First-principles data

crystal & symmetry & case & method & result & experimental value \\
\hline
Li2CaSnTe2Se2 & Fmm2 & - & PBEsol+SOC & calculated min. direct gap 0.800 eV & - \\
GaAl2N3 & Immm & +1.5% biaxial strain in the (010) plane & PBEsol & calculated min. direct gap 2.473 eV & GaAl2N3 (alloy, P63mc): band gap = 4.87 eV (film, optical transmittance and reflectance) \\
Hg2Zn4S3Se3 & P3m1 & -2% uniaxial strain along [0001] & DD-r2SCANH & calculated min. direct gap 1.811 eV & - \\
MgCN2 (magnesium cyanamide) & R-3m & +1% uniaxial strain along [0001] & HSE06 & calculated min. direct gap 5.973 eV & - \\
Ga2SSe2 & Cm & - & DD-RSH-CAM & calculated min. direct gap 2.075 eV & - \\
KSbS2 & C2/c & - & r2SCAN+D4 & calculated min. direct gap 1.890 eV & band gap = 1.67 eV (polycrystal, 300 K, database entry flagged as not calculated) \\
HfZr2SSe5 & P3m1 & - & HSE06+D3(BJ) & calculated min. direct gap 1.825 eV; hole eff. mass (directional harmonic avg.) 0.281 m_0 & - \\
Ca4SiGe & R-3m & - & HLE17 & calculated min. direct gap 0.966 eV & - \\
ZnGa2SiAs4 & I-42m & +2% biaxial strain in the (100) plane, other dimensions held & HISS & calculated min. direct gap 1.821 eV; strain energy 9.792 meV per atom; mean in-plane stress σ∥ (positive = tensile) 3.428 GPa & - \\
BaScSiF & P4/nmm & +1.5% biaxial strain in the (100) plane & PBEsol & calculated min. direct gap 0.440 eV & - \\
CdZn4S4Se & Imm2 & - & r2SCAN+rVV10 & calculated min. direct gap 2.005 eV & - \\
BeHgGeTe4 & I-4 & - & HSE06 & calculated min. direct gap 1.117 eV & - \\